{"formula": "Au6Ag5Cu", "sg": "Immm", "xc": "EAM (force field)", "softest optical mode frequency at q = 0 (negative if unstable) [1/cm]": 54.90}
{"formula": "Mg2TiGeN4", "sg": "Pmn21", "xc": "hybrid DFT (HSE06)", "average volume per atom [Å3/atom]": 12.0}
{"formula": "CsVSSe2(100)", "sg": "P-1", "case": "10.9 Å thick film", "xc": "r²SCAN+rVV10", "maximum site-projected spin moment [μ_B]": 1.369}
{"formula": "Ti4GaC2", "sg": "Cmcm", "case": "neutral gallium vacancy, 42-atom host supercell", "xc": "r²SCAN+SOC", "density of states N(E) averaged over approximately EF ± 0.4 eV [states/eV per atom]": 0.549}
{"formula": "Hf2TaSSe5", "case": "neutral hafnium vacancy (next to 2 S and 4 Se) in a sheet, 27-atom host supercell", "xc": "DFT-PBEsol", "work function φ [eV]": 5.61}
{"formula": "NbW", "sg": "Fd-3m", "xc": "HISS", "calculated band gap [eV]": 0.00}
{"formula": "BiSb2GaTe6", "sg": "P1", "case": "sheet, 1 layer thick", "xc": "rVV10", "cleaving energy [J/m²]": 0.43}
{"formula": "ordered Sn0.5Ge0.5S0.5Te0.5", "sg": "Pm", "xc": "r²SCAN+rVV10", "average volume per atom [Å3/atom]": 26.5}
{"formula": "Ba2BiNbO6(010)", "sg": "C2/m", "case": "6.0 Å thick film", "xc": "HISS", "calculated lowest direct band-gap energy E_dir [eV]": 4.828, "expt.": "Ba2BiNbO6 (double perovskite, R-3): smallest direct gap = 3.24 eV (film, UV-vis transmission and reflection)"}
{"formula": "Mg2NiO4", "sg": "Imma", "case": "Au substituting for Ni, 1 in 8", "xc": "WC", "remark": "doubtful: it includes the strain energy of another functional's geometry", "ΔE_sub [eV]": 2.71}
{"formula": "ordered Ta0.5Nb1.5CN(11-20)", "sg": "P-6m2", "case": "4.5 Å thick film", "xc": "mBEEF", "remark": "doubtful: it includes the strain energy of another functional's geometry", "E_surf [J/m²]": 2.76}
{"formula": "ordered TaW0.2Mo0.8(110)", "sg": "P4/mmm", "case": "4.5 Å thick film", "xc": "DFT-PBEsol", "calculated band gap [eV]": 0.00}
{"formula": "Bi2Ge3O9", "sg": "P63/m", "case": "silver incorporated on the bismuth sublattice, site fraction 1/4", "xc": "hybrid DFT (HSE06)", "calculated widest gap in the density of states around EF [eV]": 3.122, "calculated electronic gap between occupied and empty levels [eV]": 1.471, "net magnetic moment of the simulation cell (spin only) [μ_B]": 2, "maximum site-projected spin moment [μ_B]": 0.639}
{"formula": "Ti3VAl2C2", "sg": "P-3m1", "xc": "LDA (VWN)", "density of states N(E) averaged over approximately EF ± 0.4 eV [states/eV per atom]": 0.467}
{"formula": "theta-Al2O3", "case": "chromium incorporated on the aluminum sublattice (6-fold site), site fraction 1/12", "xc": "DFT-PBEsol", "calculated widest gap in the density of states around EF [eV]": 2.393, "calculated electronic gap between occupied and empty levels [eV]": 2.393, "expt.": "undoped Al2O3 (θ, C2/m): band gap = 7.4 eV"}
{"formula": "ordered Ta0.5Nb0.5W2", "sg": "P-3m1", "case": "titanium incorporated on the tantalum sublattice, site fraction 1/6", "xc": "BEEF-vdW", "density of states N(E) averaged over approximately EF ± 0.4 eV [states/eV per atom]": 0.565}